Simulation summary

When a C atom (bonded to 2 H, O and C; one of 4 alike) of gaseous tetraethoxozirconium (Zr(OEt)4) (isolated gas-phase molecule) is calculated with HSE06 ΔSCF on r2SCAN+rVV10 geometries (remark: its lab check passed, but lacked some of these elements), the C 1s binding energy (referenced to the vacuum level, calibrated to one measured line) is 291.83 eV and the carbon 1s core-electron binding energy shift (ΔCEBE) from C bonded to 4 H in gaseous CH4 is 0.99 eV.
When an O atom (bonded to 1 In and 2 Ga at 1.81 to 2.12 Å) in amorphous multicomponent oxide with In, Ga and Zn cations in a mole ratio of 1:4:1 (quenched sample no. 2, free of defects) is calculated with r2SCAN with semicore states (remark: such values missed their lab check; a learned potential made the glass), the electric quadrupole coupling constant C_Q of the O-17 nucleus is 5.32 MHz.
When the etch step *AlCl2 + *Cl → AlCl3(g) (the Al is an adatom, and takes Cl from the terrace) on (111) surface of aluminum carrying 5.4 Cl per nm² on the terrace (in-plane supercell area: 1.10 nm2) is calculated with transition-state theory on r2SCAN+rVV10 (remark: not checked against measurements; the products lie above the transition state), the log10[k(25 °C)/s⁻¹] for crossing the barrier is 9.6, the log10[k(250 °C)/s⁻¹] for crossing the barrier is 10.8 and the log10[k(600 °C)/s⁻¹] for crossing the barrier is 11.4.
When H_i migration in dinickel silicide in Pnma is calculated with PBEsol on rescaled r2SCAN geometries (remark: not checked against measurements; reaching this path from the most stable site may cost more), the migration energy Em within the (100) plane excluding ZPE is 0.51 eV and the diffusion barrier in the (100) plane with r2SCAN zero-point correction is 0.54 eV.
When the band of the symmetric Si-Cl stretch of Cl bonded to Si (mixed with the Ge-Si stretch of Si bonded to three Cl and Ge; skeletal bend at Si bonded to three Cl and Ge; one mode per cell) at the reacting site after the step SiCl2(g) + Cl* → SiCl3* (at a surface Ge atom next to Ge) on Cl-terminated Si(001)-(2×1) (slab model with a cell area of 2.4 nm²) is calculated with DFT-PBEsol (remark: not checked against measurements; the product may have lower forms; rough, from few k-points), the per-cell infrared absorption intensity summed over x and y in the surface plane is 120 km/mol.
When the initial uptake of MoCl5 after the inhibitor (dimethylamino)trimethylsilane (100 Pa; a full layer wherever it stays) on adsorbate-free Mo(110) paired with beta-Si3N4(0001) having 6.0 OH and 6.0 NH per square nanometre (precursor supplied at 10 Pa) is calculated with transition-state theory on optB88-vdW//r2SCAN+rVV10 (no better than guessing on published processes) (remark: r2SCAN+rVV10 missed its lab check on sticking probabilities; first steps on ideal surfaces, not a film's selectivity; the slab has a lower form; this approach missed its lab check on selectivity; uptake on Mo(110) may be too high; uptake on hydroxylated Si3N4 is rough), the decimal log of the ratio of uptake rates on Mo(110) and on OH-terminated Si3N4 at 250 °C is 17.7, the decimal log of the ratio of uptake rates on Mo(110) and on OH-terminated Si3N4 at 400 °C is 14.8 and the decimal log of the ratio of uptake rates on Mo(110) and on OH-terminated Si3N4 at 550 °C is 12.9.
When gaseous CuI (name: copper monoiodide) is calculated with ωB97M-V without VV10//ωB97X-D3(BJ) (remark: not checked against measurements), the rotationally averaged electronic polarisability in the static limit is 9.05 Å3.
When an O atom (bonded to 1 In, 1 Ga and 1 Zn; 3.74 Å from the defect) at interstitial H (charge -1; as H on metal; nearest metals Zn at 1.7 Å, Ga at 1.7 Å, Ga at 3.1 Å, Ga at 3.4 Å and Zn at 3.5 Å) in amorphous multicomponent oxide with In, Ga and Zn cations in a mole ratio of 2:2:1 is calculated with HSE06 on r2SCAN geometries (remark: such values missed their lab check; a learned potential made the glass; usually not the lowest form at this charge), the electric quadrupole coupling constant C_Q of the O-17 nucleus is 6.23 MHz.
When rutile TiO2 with 2 Y for Ti and 2 interstitial H in 8 formula units (lowest arrangement found, stress-free, space group Ima2, the ideal rutile cell's axes a ≤ b) is calculated with PBEsol on r2SCAN+rVV10 geometries (remark: this method missed its lab check), the ion-clamped dielectric constant in the a direction is 5.70, the bb component of the electronic dielectric tensor is 5.70 and the ε^∞_cc is 6.15.
We ran DFT (LDA) on wurtzite GaN with Be on 8.33% of the cation sites and O on 8.33% of the anion sites (stress-free, one quasi-random Ga44Be4N44O4 cell) (remark: not checked against measurements) and found that its cell parameter a is 3.125 angstrom and its lattice constant c is 5.088 angstrom.
When LiPtAl2 in Fm-3m is calculated with RPBE, the unit-cell edge length a is 6.130 angstrom. In experiments on it, a = 5.991 Å (diffraction).
When an isolated V⁰–V⁰ atom pair (lowest state found, referenced to the free atoms) is calculated with scalar-relativistic CCSD(T) (remark: not checked against measurements), the interatomic potential at 1.2 Å is 14.49 eV, the interatomic potential at 1.3 Å is 6.482 eV, the interatomic potential at 1.4 Å is 1.680 eV, the interatomic potential at 1.5 Å is -0.592 eV and the interatomic potential at 1.6 Å is -1.636 eV.
We ran HSE06+rVV10 on r2SCAN+rVV10 geometries on one Pb atom on free-standing pristine monolayer 1T-TiS2 (remark: the same calculation in r2SCAN+rVV10 missed its lab check) and found that its E_bind at the most favourable binding site, free-atom reference, positive when bound is 3.01 eV and its ETS (through-sheet penetration, free atom = 0) is 1.84 eV.
When SiI2(a) → SiI(a) + I(a) on the Si-terminated (112) face of the tetragonal polymorph of MoSi2 is calculated with harmonic transition-state theory on r2SCAN+rVV10//rev-vdW-DF2 (remark: the same calculation in rev-vdW-DF2 missed its lab check on barriers; a pose with a barely broken bond is lower), the lg(k_fwd/s⁻¹) at 200 °C is 11.6, the lg(k_fwd/s⁻¹) at 300 °C is 11.7 and the lg(k_fwd/s⁻¹) at 400 °C is 11.8.
When SiH/Pt(111) (periodic surface cell of 1.29 square nanometres) is calculated with rev-vdW-DF2, the average formation energy per adsorbate at a coverage of 0.8 nm⁻², relative to gas-phase SiH4 and H2 is -2.29 eV, the average formation energy per adsorbate at a coverage of 2.3 nm⁻², relative to gas-phase SiH4 and H2 is -2.20 eV, the average formation energy per adsorbate at a coverage of 4.7 nm⁻², relative to gas-phase SiH4 and H2 is -2.17 eV and the average formation energy per adsorbate at a coverage of 5.4 nm⁻², relative to gas-phase SiH4 and H2 is -2.11 eV.
When the 180-degree domain wall on (11-20) in R3c-phase LiNbO3 (Y-type domain wall, biaxial strain of +2% (⊥ c)) is calculated with DFT-PBEsol, the tanh-profile domain wall width, 2ξ is 2.6 angstrom.
When the gas-phase abstraction Ir(MeCp)(cod) + H → Ir(cyclo[C(CH2)CHCHCHCH])(cod) + H2 (cod: 1,5-cyclooctadiene) is calculated with PW6B95-D3(BJ)//ωB97X-D3(BJ) (remark: the same calculation in ωB97M-V missed its lab check on transition metals' reaction enthalpies), the 298 K reaction enthalpy is -55.3 kJ/mol.
When La-doped, O-deficient Pca2_1 Hf0.5Zr0.5O2 with La on 6.25% of cation sites and O vacancies on 1.56% (charge-compensating) plus 3.12% (uncompensated) of the O sites (fully relaxed, single Hf15Zr15La2O61 SQS) is calculated with DFT-r2SCAN (remark: not checked against measurements), the K_VRH is 193 GPa and the Hill shear modulus, GH is 98 GPa.
When the reaction Ru(Me-amd)* + O* → Ru(CH3NC(CH3)NCH2)* + OH* on Ru(0001) (Me-amd: N,N'-dimethylacetamidinate) is calculated with harmonic transition-state theory on RPBE//rev-vdW-DF2 (remark: the barrier may be too low, as DFT didn't follow the whole path), the log10 of the forward rate constant in site⁻¹ s⁻¹ at 200 °C and unit coverages is 4.6, the log10 of the forward rate constant in site⁻¹ s⁻¹ at 300 °C and unit coverages is 6.3, the log10 of the forward rate constant in site⁻¹ s⁻¹ at 400 °C and unit coverages is 7.6 and the 300 °C reverse rate constant per site at unit coverages, log10(k/s⁻¹) is 5.9.
We ran HSE06-D3(BJ) on r2SCAN+rVV10 geometries on a parallel bilayer of boron phosphide on WS2 in AbA Ab stacking (atomic planes listed from the bottom, A/B/C for anions, layers strained to share one in-plane unit cell) (remark: not checked against measurements; sensitive to the layer spacing, which this method didn't relax) and found that its energy relative to AbA Bc stacking is 65.18 meV per unit cell.
We ran HSE06 ΔSCF on r2SCAN geometries on a Ga atom (with a share of the trapped electrons; neighbours O at 1.82, 1.86 and 1.91 Å; nearest metal In at 2.71 Å; 1.48 Å from the defect) at an O vacancy (charge 0; the missing O was bonded to 1 In, 1 Ga and 2 Zn; nearest metals Ga at 1.5 Å, In at 2.0 Å, Zn at 2.1 Å, Zn at 2.8 Å and Zn at 2.9 Å) in amorphous multicomponent oxide with In, Ga and Zn cations in a mole ratio of 5:1:6 (remark: not checked against measurements; a learned potential made the glass) and found that its Ga 2p core-level binding energy shift relative to the Ga average in the defect-free film is -0.59 eV.
When the reaction YCl2* + F* + HCl(g) → YCl3* + HF(g) at a top Y atom (originally bonded to 8 F) on (010) surface of YF3 (in-plane supercell area: 1.66 nm2) is calculated with RPBE//r2SCAN+rVV10 (remark: not checked against measurements), the reaction energy of ligand uptake is 0.37 eV.
When O-vacancy defect in low-density a-InGaZnO4 (5.53 g cm⁻³) (Fermi energy at EC, chemical potential set by ½O2) is calculated with HSE06 (relaxed in HSE06) (remark: a learned potential made the glass; not checked against measurements), the std. dev. of formation energy over sites, q = +2 is 0.62 eV.
When wurtzite ZnO alloyed with Mg at 58.3% of the cation sites (fully relaxed, single Mg28Zn20O48 SQS) is calculated with DFT-HSE06 (remark: this method missed its lab check), the theoretical band gap Eg (counting any defect levels) is 3.88 eV.
When SrPdIn in Pnma (r²SCAN geometry, b < a < c setting) is calculated with r2SCAN + spin-orbit coupling + Boltzmann transport with a constant mean free path (remark: not checked against measurements), the orbital magnetoresistance with the field perpendicular to the current (three-axis average, field × mean free path = 100 T nm) is 4.1 %, the orbital magnetoresistance with the field perpendicular to the current (three-axis average, field × mean free path = 1000 T nm) is 96 %, the orbital Δρ/ρ (B ∥ I, three-axis average, Bℓ = 100 T nm) is 1.4 % and the orbital Δρ/ρ (B ∥ I, three-axis average, Bℓ = 1000 T nm) is 23 %.
When the reaction Mo(CO)6 → Mo(CO)5* + CO at a full inhibitor layer of methanesulfonic acid (bound by MeSO3H + OH* → CH3SO3* + H2O; 3.6 per nm²) on amorphous Al2O3 with 7.2 OH per nm² (1.11 nm² cell) is calculated with ωB97M-V//r2SCAN+rVV10 (remark: not checked against measurements; an unconfirmed saddle; one patch of a glass that a learned potential made; the slab has a lower form), the transition-state level, with the zero of energy at the separated reactants is 2.24 eV and the Ea from the adsorbed state is 2.85 eV.
We ran ωB97M-V/SMD//B3LYP-D4 on acid hydrolysis of the Ge–O bond in the GeO2 cluster model GeCl3-OGeH3 by aqueous H3O⁺ (explicit solvation by 3 further H2O, 1 mol dm⁻³ etchant, by an associative mechanism) (remark: this method missed its lab check) and found that its ΔE‡_elec(gas) contribution to ΔG‡ (25 °C) is -3.1 kJ/mol, its implicit solvation term in ΔG‡ (25 °C) is 0.6 kJ/mol, its ZPE correction to the activation free energy at 25 °C is 7.8 kJ/mol, its ΔH_therm contribution to ΔG‡(25 °C) is -4.9 kJ/mol and its entropy term (-TΔS) of the free energy barrier at 25 °C is 66.3 kJ/mol.
When SOCl2 on the bare TiN(100) surface (associative (non-dissociative) adsorption at 0.86 nm⁻²) is calculated with r2SCAN+rVV10 (remark: partly dissociated, with a bond stretched by over 18%; at best metastable, as a reacted form is lower in r2SCAN+rVV10), the minimum Cl-Ti distance between adsorbate Cl and surface Ti is 2.50 angstrom, the minimum O-Ti distance between adsorbate O and surface Ti is 1.96 angstrom, the largest change in S-Cl bond length on adsorption is 0.383 angstrom and the largest change in S-O bond length on adsorption is 0.115 angstrom.
When WBr4* → WBr3* + Br* on W(110) is calculated with optB88-vdW//rev-vdW-DF2 (remark: the same calculation in rev-vdW-DF2 missed its lab check; the barrier may be too low, as DFT didn't follow the whole path; a reactant or product has no intact minimum), the forward barrier Ea,fwd, referenced to the adsorbed reactant is 0.14 eV.
We ran rev-vdW-DF2//r2SCAN+rVV10 on the reaction HCl(g) → Cl(surface) + 1/2 H2(g) on rearranged form of bare C54-TiSi2(001), after adsorbing 7.7 Cl per nm² (in-plane supercell area: 1.57 nm2) (remark: not checked against measurements; a rebuilt layer, which a real surface needn't reach) and found that its mean differential reaction energy over the range from zero to this coverage is -1.48 eV.
We ran ωB97M-V//ωB97X-D3(BJ) on gaseous ZrF4(PH3) (name: tetrafluoro(phosphine)zirconium) and found that its Zr 4d component of the MO hosting the attached electron after geometry relaxation of the anion is 43 %, its H 1s component of the MO hosting the attached electron after geometry relaxation of the anion is 18 %, its P 3p component of the MO hosting the attached electron after geometry relaxation of the anion is 13 %, its F 2p component of the MO hosting the attached electron after geometry relaxation of the anion is 7 %, its Zr 5s component of the MO hosting the attached electron after geometry relaxation of the anion is 5 % and its fraction of the excess-electron orbital not spanned by the occupied free-atom shells at the anion equilibrium geometry is 13 %.
When Sc-substituted anatase TiO2 with 4 Sc on the Ti sublattice and 2 vacancies on the O sublattice per 8 f.u. (lowest in energy of the arrangements tried, relaxed to σij = 0, C2/m space group) is calculated with DFT-PBEsol (remark: not checked against measurements; the anatase cell is partly reconstructed), the lowest zone-centre optical mode frequency (22-atom cell, LO–TO splitting neglected) is 75 1/cm and the maximum zone-center optical frequency ω_max for the 22-atom cell excluding LO-TO splitting is 954 1/cm.